Simulation summary

- orthorhombic CoDyB4 (space group #55): a learned potential, quasi-harmonic to first order, on a structure that the potential relaxed and DFT didn't thermal expansion coefficient along the c axis at room temperature from a machine-learned potential 10.8 ppm/°C
- monoclinic FeVAs2 (space group #11), wavelength: 633, thickness: 10: DFT (r2SCAN) plasma energy (minimum over polarisation directions) 1.56 eV, ω_p,mid/ω_p,max (principal values) 0.99, optical reflectivity at a wavelength of 633 nm 47 %, LSPR quality factor −ε′/ε″ (λ = 633 nm) 0.00, lightness L* 74, a* (redness/greenness) -1
- cubic Al7Cu16Zr6 (space group #225): DFT (r2SCAN) bulk modulus B_0 143 GPa
- triclinic AlGa2InO6 (space group #2): DFT (r2SCAN) formation energy per atom -2.31 eV atom⁻¹
- Fe2Co3Al (space group Cmmm): DFT (r2SCAN) net magnetic moment μ 1.67 μB/atom
- RbO3 (space group P21/c): HSEsol calculated electronic band gap 3.22 eV
- rhombohedral Bi2Ca3Te6 (space group #166), (0001) surface plane: DFT (r2SCAN) ionization potential (IP) 5.82 eV
- orthorhombic lead zinc vanadate hydroxide (space group #62): r²SCAN+U density 6.21 g/cm3, energy above the lowest-energy combination of other phases -34 meV per atom; vs lab value: density 6.2 g/cm³ (descloizite, from specific gravity)
- L10 PdMn (space group #123): r²SCAN, quasi-harmonic to first order r2SCAN-calculated average linear thermal expansivity at room temperature 12.7 ppm/°C, linear thermal expansivity α averaged from 300 K to 1000 K using the r2SCAN meta-GGA 13.3 ppm/°C, thermodynamic Gruneisen parameter γ_th at room temperature from the r2SCAN meta-GGA 1.97, isochoric temperature derivative of pressure at room temperature from r2SCAN 5.26 MPa/K
- MnGa2O4 (space group Fd-3m): r²SCAN+U with the gap of HSE06, with independent particles thin-film extinction coefficient (k) at λ = 365 nm 0.04, optical constant n of the film at a wavelength of 365 nm 2.04
- beta-gallium(II) sulfide (space group #194): AMSET without the carriers' screening of phonons (r²SCAN's bands fitted to HSE06's, with spin-orbit coupling) electron mobility at 600 K (AMSET) 35 cm2/V·s, AMSET power factor at 600 K and optimal electron doping 23.7 μW/(cm K²), Seebeck coefficient calculated with AMSET at 600 K and an electron concentration of 10¹⁹ cm⁻³ -429 μV/K, peak n-type ZT at 600 K with an assumed lattice thermal conductivity 0.87, second-best-axis μ_n at 600 K computed with AMSET 37 cm2/V·s, inverse electron lifetime due to polar phonons in the impurity-free crystal at 600 K 89.6 per ps
- Ca3Pd2 (space group I4/mmm): r²SCAN+rVV10 shear modulus G 20 GPa, modulus of elasticity in tension 52 GPa
- tetragonal Ga2SiTe (space group #122): r²SCAN's bands fitted to HSE06's (with spin-orbit coupling) input bandgap (HSE06+SOC) 1.24 eV
- rhombohedral NbTiC2 (space group #166): DFT (r2SCAN) r2SCAN resistivity of a square wire of width 8 nm at room temperature, including any spin-orbit correction 32.8 μΩ-cm, τ_Drude (300 K, r2SCAN, SOC-corrected where applicable) 7.5 fs, electrical resistivity due to phonon scattering at 77 K in the Ziman approximation, using r2SCAN with any correction for spin-orbit interaction 1.40 μΩ-cm, ω_p (r2SCAN + SOC correction, if any) 5.92 eV, (1/ρ)(dρ/dT) of the phonon-limited resistivity at room temperature in r2SCAN with any SOC correction 0.465 % per K, ratio of worst-direction to best-direction resistivity in r2SCAN, after any SOC correction 1.06
- BGO (BGO): DFT (r2SCAN) atomic volume 15.4 Å^3/atom; vs lab value: volume 15.22 Å³/atom (diffraction)
- NdB (space group Cmcm): rev-vdW-DF2 atomic volume 20.2 Å^3/atom